We ran r2SCAN on Ni$_6$Ge$_3$Sb (Pmc2$_1$) and found that its incompressibility is 162 GPa.
When Ti$_3$MnSb$_2$ (P4/nmm) is calculated with r2SCAN, the incompressibility is 88 GPa.
When inverse Heusler Mn$_2$CoSi is calculated with r2SCAN, the incompressibility is 168 GPa.
When Ni$_2$IrPt$_2$ (P6$_3$/mmc) is calculated with r2SCAN, the incompressibility is 245 GPa.
When FeCo3Al4 (Im-3m) is calculated with r2SCAN, the incompressibility is 200 GPa.
When Gd$_4$LuSc$_3$O$_{12}$ (P-1) is calculated with r2SCAN, the incompressibility is 156 GPa.
When Sr2MgCdAs2Se (P63mc) is calculated with r2SCAN, the incompressibility is 50 GPa.
When Co$_9$S$_4$ (I4/m) is calculated with r2SCAN, the incompressibility is 70 GPa.
When K$_3$TbBr$_6$ (P2$_1$/c) is calculated with r2SCAN+rVV10, the incompressibility is 16 GPa.
We ran r2SCAN+rVV10 on Na9TlCl10 (Cmmm) and found that its incompressibility is 28 GPa.
We ran r2SCAN+U on BaNiP2O7 (P21/c) and found that its incompressibility is 66 GPa.
We ran r2SCAN on CaYSc$_4$O$_8$ (Pmn2$_1$) and found that its incompressibility is 165 GPa.
When Mg$_2$SnGeN$_4$ (I-4) is calculated with r2SCAN, the incompressibility is 147 GPa.
We ran r2SCAN on FeNiB (Fmmm) and found that its incompressibility is 246 GPa.
We ran PBEsol on W$_4$BeB$_4$ (Cmcm) and found that its incompressibility is 332 GPa.
When NbGeSb (Pnma) is calculated with r2SCAN, the incompressibility is 130 GPa.
We ran r2SCAN on Re$_6$GaAs$_{13}$ (R3m) and found that its incompressibility is 177 GPa.
We ran r2SCAN+U on MnV$_2$(PO$_4$)$_2$ (P2$_1$/c) and found that its incompressibility is 95 GPa.
When Rb$_3$Ba$_{10}$Cu$_2$Nb$_{15}$O$_{50}$ (P2/m) is calculated with r2SCAN, the incompressibility is 98 GPa.
We ran r2SCAN on CaReO$_4$ (I4$_1$/a) and found that its incompressibility is 83 GPa.
When KSc$_3$O$_5$ (Cmcm) is calculated with r2SCAN+rVV10, the incompressibility is 134 GPa.
We ran r2SCAN on ScCo7Ga16 (C2/m) and found that its incompressibility is 110 GPa.
We ran r2SCAN on Mn$_3$Ge (I4mm) and found that its incompressibility is 85 GPa. When Mn3Ge (hexagonal kagome, antiferromagnetic, P63/mmc) is measured, the bulk modulus is 65.9 GPa (single crystal, 300 K, resonant ultrasound spectroscopy).
When spinel CdGa$_2$O$_4$ is calculated with r2SCAN, the incompressibility is 182 GPa.